When AgCuF6 [R-3] (+2.4% equibiaxial strain in (11-20)) is calculated with DFT (PBEsol), the max. atomic spin moment m_s is 0.570 Bohr magnetons and the mean in-plane stress (negative in compression) is 1.903 GPa.

When MoN2F4 [P-1] is calculated with DFT (LDA), the max. atomic spin moment m_s is 0.967 Bohr magnetons.

When CrWF6 [R-3] is calculated with hybrid DFT (HSE06), the max. atomic spin moment m_s is 2.511 Bohr magnetons.

When SrIr2O6 [P-31m] (sheared by +3.6% between the [11-20] and [1-100] axes) is calculated with hybrid DFT (HSE06), the max. atomic spin moment m_s is 0.001 Bohr magnetons.

When orthorhombic copper metagermanate [Pmma] is calculated with DFT (LDA) (remark: not the ground state), the max. atomic spin moment m_s is 0.346 Bohr magnetons.

We ran DD-RSH-CAM on CrCdAlF6 [P312] (constrained to the CrCdInF6 lattice) and found that its max. atomic spin moment m_s is 2.931 Bohr magnetons.

When BaSrLaRuO6 [R3] ([11-20] axis strained by +3%, remaining dimensions unchanged) is calculated with DFT (r2SCAN) (remark: not the ground state), the max. atomic spin moment m_s is 1.830 Bohr magnetons, the elastic strain energy is 8.508 meV atom⁻¹ and the longitudinal stress in uniaxial tension (+) or compression (−) is 5.799 GPa.

We ran r2SCAN+D3(BJ)-ATM on vanadous chloride (VCl2) [C2/m] (sheared by +3% between the [010] and [001] axes) and found that its max. atomic spin moment m_s is 2.565 Bohr magnetons, its elastic strain energy is 0.415 meV atom⁻¹ and its shear stress is 0.207 GPa.

When CaMnCr4Se8 [F-43m] (under uniaxial strain of +0.5% in the [111] direction) is calculated with DFT (r2SCAN), the max. atomic spin moment m_s is 4.443 Bohr magnetons, the elastic strain energy is 0.124 meV atom⁻¹ and the longitudinal stress in uniaxial tension (+) or compression (−) is 0.342 GPa.

We ran hybrid DFT (HSE06) on Mn5Hg3S8 [P3m1] (remark: not the ground state) and found that its max. atomic spin moment m_s is 4.542 Bohr magnetons.

We ran DFT (PBEsol) on CaFeOTe [P21/m] (remark: doubtful: differences from other cells or methods may come from unequal k-meshes, smearings or other settings) and found that its max. atomic spin moment m_s is 2.904 Bohr magnetons.

When MnS [I-4m2] is calculated with PBEsol+SOC, the max. atomic spin moment m_s is 3.845 Bohr magnetons and the magnitude of the largest atomic orbital magnetic moment is 0.006 Bohr magnetons. In the lab, MnS (α, Fm-3m) shows an ordered moment of 5 μB (for Mn, 4.2 K).

When defect chalcopyrite manganese selenogallate is calculated with hybrid DFT (HSE06), the max. atomic spin moment m_s is 4.556 Bohr magnetons. As measured, MnGa2Se4 (I-4) has an ordered moment of 4.8 μB (for Mn, neutron powder diffraction at 4.2 and 3 K).

When Ba2CoO3 [Immm] is calculated with BEEF-vdW (remark: doubtful), the max. atomic spin moment m_s is 1.443 Bohr magnetons.

We ran DFT (PBEsol) on layered lithium manganese dioxide (remark: not the ground state) and found that its max. atomic spin moment m_s is 3.288 Bohr magnetons. As measured, LiMnO2 (Pmmn) has an ordered moment of 3.69 μB (for Mn, 11 K, neutron powder diffraction).

We ran M05-2X on MnGa2S4 [I-4] and found that its max. atomic spin moment m_s is 4.523 Bohr magnetons.

When CaMnBr5Cl [P1] is calculated with r2SCANh, the max. atomic spin moment m_s is 3.372 Bohr magnetons.

We ran DFT (LDA) on Ba2LaRuO6 [P-1] (remark: not the ground state) and found that its max. atomic spin moment m_s is 1.848 Bohr magnetons. Experiment gives it an ordered moment of 1.96 μB (powder, for Ru, neutron diffraction).

When wolframite nickel tungsten oxide (-0.75% equibiaxial strain in (010)) is calculated with LDA+U (remark: not the ground state), the max. atomic spin moment m_s is 1.772 Bohr magnetons. In experiments on unstrained NiWO4 (P2/c), the ordered moment is 2.25 μB (single crystal, for Ni, single-crystal neutron diffraction).

We ran PBEsol+SOC on FeVF6 [Fm-3m] (remark: not the ground state) and found that its max. atomic spin moment m_s is 3.928 Bohr magnetons and its magnitude of the largest atomic orbital magnetic moment is 0.136 Bohr magnetons.

When kutnohorite CaMnC2O6 is calculated with DFT (PBEsol), the max. atomic spin moment m_s is 4.320 Bohr magnetons.

We ran MS-B86bl on iron(III) arsenate (FeAsO4) [I4_1md] and found that its max. atomic spin moment m_s is 2.748 Bohr magnetons. Experiment gives FeAsO4 (P21/c) an ordered moment of 4.01 μB (for Fe, 4.2 K, time-of-flight neutron powder diffraction).

When GdOBr [P4/nmm] is calculated with DFT (PBEsol), the max. atomic spin moment m_s is 6.712 Bohr magnetons.

When NiC2N2SeS [Cm] is calculated with TASK, the max. atomic spin moment m_s is 1.465 Bohr magnetons.